Computed values

formula & symmetry & system & functional & remark & result & measured \\
\hline
MnSb2Se5 & P21/m & - & r²SCAN+rVV10 & the magnetic order is undecided & magnetization M 0.38 μ_B/atom & - \\
MnGeO4 & Pmmm & - & r²SCAN & - & magnetization M 0.00 μ_B/atom & - \\
CdGa6GeAs8 & Imm2 & (031) surface & r²SCAN & - & surface energy 0.75 J/m² & - \\
Mg2S2SeZn & Cmc21 & - & r²SCAN & - & shear modulus 23 GPa; modulus of elasticity 61 GPa & - \\
B3Co3Ni4 & P63mc & - & PBEsol & - & magnetization M 0.31 μ_B/atom & - \\
high-pressure δ-O5V2 & - & - & r²SCAN+rVV10 & - & cell volume per atom 10.1 Å³/atom & O5V2 (Pmmn): volume = 12.91 Å³/atom (diffraction) \\
Th2Mn3Al & R-3m & (20-25) surface & r²SCAN & - & vacuum work function 3.44 eV & - \\
NaLi3Bi2 & P-3m1 & - & optB86b-vdW & - & cell volume per atom 25.1 Å³/atom & - \\
AuCa4Sb3 & P21/m & - & r²SCAN & - & cell volume per atom 29.7 Å³/atom & - \\
B2F26Fe7 & P-1 & - & r²SCAN+U & - & D_calc 3.38 g/cc; decomposition energy ΔEd (compound minus competing phases) 23 meV atom⁻¹; D(EF) 0.32 per eV per atom & - \\
O7Si2V2 & P-1 & - & r²SCAN+U & - & magnetization M 0.00 μ_B/atom & - \\
Nd2EuVSe6 & Pnnm & - & r²SCAN & 4f moments left out; the magnetic order is undecided & maximum atomic magnetic moment μ_max 6.61 μB; net magnetization 0.38 T; unsigned degree of spin polarisation at EF 89 %; energy of the lowest non-ferromagnetic order relative to the ferromagnetic state 3 meV per magnetic atom & - \\
Ni3P5W & Pmn21 & - & r²SCAN+rVV10 & - & D_calc 7.18 g/cc; decomposition energy ΔEd (compound minus competing phases) 103 meV atom⁻¹; cohesion energy 4.93 eV per atom; D(EF) 0.29 per eV per atom & - \\
AgCaCl4Cu & P4122 & - & r²SCAN & - & D_calc 3.59 g/cc; decomposition energy ΔEd (compound minus competing phases) 36 meV atom⁻¹; cohesion energy 3.50 eV per atom & - \\
Sb3Sr3V & Cmce & - & HSE06 & - & cell volume per atom 34.8 Å³/atom & - \\
hexagonal CsMnF3 & P63/mmc & - & r²SCAN+U & - & ΔEf -3.02 eV per atom & - \\